* ordered CaAl<sub>1.5</sub>Ga<sub>2.5</sub> (C222, No. 21): DFT-HSE06 (remark: doubtful: it includes the strain energy of another functional's geometry) ΔH<sub>f</sub> -0.37 eV per atom
* wurtzite ZnO (P63mc), +2.4% biaxial strain in the (10-10) plane: DFT-r2SCAN hole eff. mass (directional harmonic avg.) 0.578 m_0, ΔE vs. the undeformed cell 8.374 meV/atom, mean biaxial stress (tension positive) 4.795 GPa [experiment: unstrained ZnO (wurtzite, P63mc): hole mass 0.59 m_e (single value)]
* Ti<sub>6</sub>O (titanium oxide) (P-31m, No. 162), uniaxial [0001] strain of +2%: GFN1-xTB (tight binding) average volume per atom 15.9 A^3/atom [experiment: unstrained Ti6O (P-31m): volume 15.43 Å³/atom (diffraction)]
* ordered Hg<sub>0.5</sub>Zn<sub>0.5</sub>Se (Pmc2<sub>1</sub>, No. 26): DFT-PBEsol average volume per atom 25.5 A^3/atom
* Ti<sub>2</sub>TaW<sub>6</sub> intermetallic (C2/m, No. 12): PET-OMat-S (machine-learned potential) average volume per atom 16.3 A^3/atom
* VPd<sub>2</sub> intermetallic (Immm, No. 71), (010) in-plane biaxial strain of +2%, no out-of-plane cell relaxation: DFT-PBEsol density of electronic states g(E) within roughly 0.2 eV on either side of the Fermi level 0.876 states/eV per atom, Fermi-surface average of v<sub>F</sub> 3.779 10⁵ m/s, ΔE vs. the undeformed cell 15.08 meV/atom, mean biaxial stress (tension positive) 8.173 GPa
* Cu<sub>3</sub>S<sub>4</sub>Sb (Amm2, No. 38), Ima2-ordered: DFT-r2SCAN unit cell dimension a 3.748 Å, b lattice parameter 8.303 Å, unit-cell parameter c 9.582 Å
* Hf<sub>2</sub>Zr<sub>2</sub>NbS<sub>10</sub> (hafnium zirconium niobium sulfide) (P3m1, No. 156), external pressure of 1.5 GPa: r2SCAN+D3(BJ) relative volume change -3.771 %
* Sr<sub>2</sub>CuPd<sub>3</sub>P<sub>4</sub> (strontium copper palladium phosphide) (P-4m2, No. 115): DFT-HSE06 computed bandgap 0.00 eV
* CaRuN<sub>3</sub> (calcium ruthenium nitride) (Cmcm, No. 63): PBEsol+DMFT largest long-lived d-shell local moment in the paramagnetic state 0.108 Bohr magnetons, max. instantaneous d moment 1.571 Bohr magnetons, m*/m<sub>band</sub> 1.079
* CoPt<sub>2</sub>Pd intermetallic (P4/mmm, No. 123), magnetic configuration: parallel: DFT-r2SCAN highest spin moment of any atom 2.253 Bohr magnetons
* Ca<sub>5</sub>Au<sub>4</sub>Cd intermetallic (P4/mmm, No. 123): LDA (VWN) (remark: doubtful) density of electronic states g(E) within roughly 0.2 eV on either side of the Fermi level 0.675 states/eV per atom
* HfZn<sub>3</sub>AlGa<sub>2</sub> intermetallic (C2/m, No. 12), ordering with C2/m symmetry, 33% of pairs unlike: DFT-HSE06 computed bandgap 0.00 eV
* SrLaSn<sub>4</sub> intermetallic (P2/m, No. 10): MACE-MPA-0 (machine-learned potential) average volume per atom 31.5 A^3/atom
* W2Ta2C3 (C2/m): DFT-HSE06 K<sub>0</sub> 329 GPa
* NaBaCdSb (sodium barium cadmium antimonide) (F-43m, No. 216): DFT-HSE06 computed bandgap 0.77 eV